Formula  Space group  Case  Functional  Remark  Result  experimental value
ordered Mg0.5Zn0.5O  R3m  -  HSE  -  computed lowest direct band-gap energy E_dir 3.391 eV  Mg0.5Zn0.5O (alloy, P63mc): band gap 4.5 eV (film)
CuCoSi2  Pmn21  (010) surface plane, 15.5 Å slab  GGA-PBE  -  E_vac − EF 4.6 eV  -
ScLuSi2O7  C2  H_i^{0} center, 33-atom supercell  GGA-PBE  doubtful  total spin moment ms of the cell 0.926 Bohr magnetons  -
Al2YLaO6  I-42m  -  vdW-DF-cx  doubtful: it includes the strain energy of another functional's geometry  formation energy -3.6 eV atom⁻¹  -